YTiAu6 (No. 1) by SG4 → N(E) within ~0.4 eV of EF 0.504 states/eV per atom
Ti8Si2C3N (No. 8), shear strain of +1.5% between the [001] and [010] directions by HSEsol → N(E) within ~0.4 eV of EF 0.312 states/eV per atom, energy relative to the unstrained structure 1.441 meV per atom, tangential stress 2.544 GPa
NbMo3S4Se4 (No. 187) by LAK → N(E) within ~0.4 eV of EF 0.199 states/eV per atom
ScCo2Sn (No. 221) by PBEsol → N(E) within ~0.4 eV of EF 0.585 states/eV per atom, electron spin polarization in an energy window around EF 13.50 %, largest local magnetic moment (spin contribution) 0.704 μB, MAE per atom (> 0 for easy axis) 0.000 meV per atom, magneto-crystalline anisotropy energy (MAE) per volume (positive values favour an easy axis) 0.000 MJ/m³, mL (most magnetic element) 0.034 μB; vs experiment: ScCo2Sn (Fm-3m): ordered moment = 0.55 μB (for Co, magnetization at 5 K)
Y8Te3 (No. 166), at p = 2 GPa by optB88-vdW → N(E) within ~0.4 eV of EF 1.136 states/eV per atom
Hf4NiGa (No. 124) by r2SCAN → N(E) within ~0.4 eV of EF 1.052 states/eV per atom
RuCoNi2Si8 (No. 166), at p = 3 GPa by r²SCAN+rVV10+SOC → N(E) within ~0.4 eV of EF 0.240 states/eV per atom
Sr4Ca4Mg3Ag (No. 1), at p = 4 GPa by SCAN+rVV10 (remark: doubtful: the cells may differ in a second way, such as a distortion that only some of them made, so their differences needn't come from the stated change) → N(E) within ~0.4 eV of EF 0.870 states/eV per atom
V9MoW (No. 8), at p = 1.5 GPa by SG4 → N(E) within ~0.4 eV of EF 1.351 states/eV per atom
Ru2Ni (No. 62), fixed Co2Ni cell by r2SCAN → N(E) within ~0.4 eV of EF 0.897 states/eV per atom
ordered VPtSe3.5Te0.5 (No. 156), AFM stacking of FM (10-10) layers by vdW-DF2 → N(E) within ~0.4 eV of EF 0.535 states/eV per atom, largest local magnetic moment (spin contribution) 1.348 μB
HfMn2Al5 (No. 139) by PBEsol → N(E) within ~0.4 eV of EF 0.432 states/eV per atom, largest local magnetic moment (spin contribution) 2.172 μB, MAE per atom (> 0 for easy axis) 0.054 meV per atom, magneto-crystalline anisotropy energy (MAE) per volume (positive values favour an easy axis) 0.586 MJ/m³, mL (most magnetic element) 0.028 μB
Hf4NiPd7Sn4 (No. 215) by r²SCAN+rVV10 → N(E) within ~0.4 eV of EF 0.385 states/eV per atom
NiSn4 (No. 152), fixed IrSn4 cell by rev-vdW-DF2 → N(E) within ~0.4 eV of EF 0.455 states/eV per atom
YRu4Si6 (No. 121) by rSCAN → N(E) within ~0.4 eV of EF 0.355 states/eV per atom
Sr3RuFe2O9 (No. 164), -0.5% biaxial strain parallel to (11-20) by r2SCAN → N(E) within ~0.4 eV of EF 0.189 states/eV per atom, electron spin polarization in an energy window around EF 6.39 %, largest local magnetic moment (spin contribution) 3.553 μB, energy relative to the unstrained structure 0.656 meV per atom, average in-plane stress (tensile positive) -1.512 GPa